r²SCAN gives famatinite Cu3SbS4 (I-42m) (uniaxial [110] strain of -1.6%) a V/N of 19.2 Å3/atom. Experimentally, unstrained Cu3SbS4 (I-42m) has a volume of 19.49 Å³/atom (diffraction).

HSE06+D3 predicts that CH5NO2 (Pc) (remark: doubtful: two programs disagree under rVV10) has a V/N of 8.6 Å3/atom.

r2SCAN+D3(BJ) gives C4Cl6Ge2O4Ru (P21/c) (pressurized to 1 GPa) (remark: doubtful) a directionally averaged hole effective mass (harmonic mean) of 3.646 mₑ.

PBEsol+DMFT predicts that NaCrSe2 (P-3m1) (at 1.5 GPa) has a largest paramagnetic-state d-shell local moment at long times of 3.179 μ_B and a maximum equal-time d-shell moment of 3.380 μ_B.

DD-PBE0 predicts that chalcopyrite magnesium silicon phosphide has a strong optical absorption onset E_onset at 10 μm⁻¹ of 3.366 eV, a spectral reflectance at 589 nm of 25.51 %, a refractive index n (λ = 589 nm) of 3.041, an extinction coefficient at 589 nm of 0.000, a refractive index n (λ = 193 nm) of 1.918 and an extinction coefficient at 193 nm of 2.657.

HSE predicts that an ultrathin sheet of Sn2ZrS6 has a computed energy band gap of 1.88 eV.

SevenNet-0 (machine-learned potential) predicts that LaDyCu2Si2 (P-3m1) has an elastic tensor component C44 of 33.60 GPa, a Voigt-Reuss-Hill Poisson ratio ν_VRH of 0.342, a polycrystalline longitudinal elastic wave velocity v_l of 4.354 km s⁻¹, a transverse wave speed c_T in a polycrystalline solid of 2.136 km s⁻¹ and a Debye temperature from elastic constants of 263.4 K.

HSEsol predicts that delta-potassium hexafluoroaluminate ((001)-plane biaxial strain: +1%) has a computed smallest valence-to-conduction band gap at the same k-point of 8.346 eV.

HSE06+D3(BJ) predicts that C7H9NO2S (P1) ((100)-plane biaxial strain: +0.75%) has a computed smallest valence-to-conduction band gap at the same k-point of 5.153 eV.

r2SCAN+D3(BJ) predicts that Ga3AlPSb3 (R3m) (+1% biaxial strain in the (0001) plane) has a computed energy band gap of 0.00 eV.

GGA-PBEsol gives bismuth tantalate (P-4m2) an electron effective mass of 0.91 mₑ.

r²SCAN predicts that TiCo (Pm-3m) ((110)-plane biaxial strain: +2%) has a magnetic moment of 0.45 μB/atom.

MACE-MPA-0 (machine-learned potential) predicts that Al3NbO7 (Pnma) has a V/N of 13.6 Å3/atom.

r2SCAN+D3(BJ) gives C8H4N2S2 (P21/c) (pressurized to 3 GPa) (remark: doubtful) an electron effective mass of 3.72 mₑ.

HLE17 predicts that PtNb2Se6 (C2/m) (pressurized to 3 GPa) has a density of states within about 0.2 eV of the Fermi energy of 0.162 states/eV per atom.

LDA predicts that lithium molybdate (Fd-3m) has an electron effective mass of 2.17 mₑ.